Simulation summary

formula  space group  lab value  method  remark  mean atomic volume [Å³/atom]
B1 TiC  -  volume 10.13 Å³/atom (diffraction)  r2SCAN meta-GGA  -  10.2
monoclinic K<sub>2</sub>EuGeSe<sub>5</sub>  P2<sub>1</sub>/c, No. 14  volume 29.22 Å³/atom (167 K, diffraction)  revPBE  it relaxed far from the starting structure  31.9